Computed values

When InHf3H2 in No. 40 is calculated with r2SCAN+rVV10, from the Fermi surface, the average plasma frequency is 3.60 eV.

When PtZrSb in No. 216 is calculated with DFT-r2SCAN, the ρ is 10.23 g cm⁻³, the energy above the lowest-energy combination of other phases is 168 meV per atom, the cohesive energy (E_coh) is 5.49 eV/atom and the N(EF) is 1.18 per eV per atom.

We ran r2SCAN+rVV10 on CsGeI3 in No. 36 and found that its ρ is 4.63 g cm⁻³ and its cohesive energy (E_coh) is 2.77 eV/atom.

When R-Nb2O5 in C2/m is calculated with DFT-r2SCAN, the calculated Kane energy EP of the lowest direct interband transition is 0.03 eV.

We ran DFT-PBE on In3Au2PtMg3 in No. 189 and found that its ρ is 9.08 g cm⁻³, its energy above the lowest-energy combination of other phases is 8 meV per atom, its cohesive energy (E_coh) is 3.03 eV/atom and its N(EF) is 0.37 per eV per atom.

We ran r2SCAN+rVV10 on Ba4LiNaO2 in No. 97 and found that its atomic volume is 42.2 Å3/atom.

We ran DFT-r2SCAN on SnGaNi3S2 in No. 166 and found that its atomic volume is 15.3 Å3/atom.

We ran DFT-r2SCAN on AlZnYSi in No. 25 and found that its atomic volume is 19.4 Å3/atom.

When AlSiS4 in No. 12 is calculated with the learned potential PET-MAD, at its own relaxed structure and not DFT's, the volume V after geometry optimisation with a machine-learned force field is 25.23 Å3/atom, the E_f (MLIP energies, MLIP-relaxed geometries) is -0.760 eV/atom and the machine-learned force field energy above the hull of competing phases at MLFF-optimised geometries is 138 meV per atom.

When Al2BeS4 in No. 82 is calculated with DFT-r2SCAN (remark: without LO-TO splitting), the maximum zone-center phonon frequency (no LO-TO splitting) is 545 cm-1.

We ran DFT-r2SCAN on LiTaS3 in C2/m and found that its magnetization M is 0.00 μB/atom.

When Nb3K4SbO12 in No. 166 is calculated with DFT-r2SCAN, the magnetization M is 0.00 μB/atom.

When NbInF6 in No. 132 is calculated with r2SCAN+rVV10, the E_form is -3.02 eV/atom.

We ran phonons alone in r2SCAN, at 300 K on RhK2C6Sb2 in No. 164 and found that its electron MFP at room temperature from r²SCAN is 14.7 nm.

We ran DFT-PBEsol on Al6TiSc in No. 123 and found that its E_form is -0.42 eV/atom.

We ran DFT-r2SCAN on Ti2HfScN4 in No. 160 and found that its width of the spectral range with hyperbolic behavior is 0.00 eV, its CIELAB chroma is 18, its lightness L* is 63, its CIE a* is 14, its CIE b* is 12 and its lowest of the three principal plasma energies is 3.65 eV.

We ran r2SCAN+rVV10 on ZrSCl6 in No. 2 and found that its ρ is 2.51 g cm⁻³, its energy above the lowest-energy combination of other phases is 54 meV per atom and its cohesive energy (E_coh) is 3.54 eV/atom.

We ran DFT-HSE06 on matlockite-type BaBrF and found that its calculated smallest valence-to-conduction band separation at the same k-point is 6.09 eV. Experiment gives it an optical gap of 7.6 eV (excitation spectrum threshold).

We ran anisotropic Eliashberg theory in PBEsol on RhNbScH2 in No. 129 and found that its anisotropic Eliashberg Tc is 2.2 K.

When MoTi2B4 in No. 25 is calculated with DFT-r2SCAN, the ρ is 5.87 g cm⁻³, the energy above the lowest-energy combination of other phases is 24 meV per atom, the cohesive energy (E_coh) is 6.61 eV/atom and the N(EF) is 0.15 per eV per atom.

When Sn3Pd2NiMg3 in No. 119 is calculated with DFT-r2SCAN, the E_form is -0.45 eV/atom.

We ran DFT-r2SCAN on InCaF3 in No. 167 and found that its E_form is -3.15 eV/atom.

We ran DFT-r2SCAN on Pd3Pb2S2 in R-3m and found that its E_form is -0.48 eV/atom.

We ran DFT-PBE on HgBa7Te6 in No. 12 and found that its E_form is -1.57 eV/atom.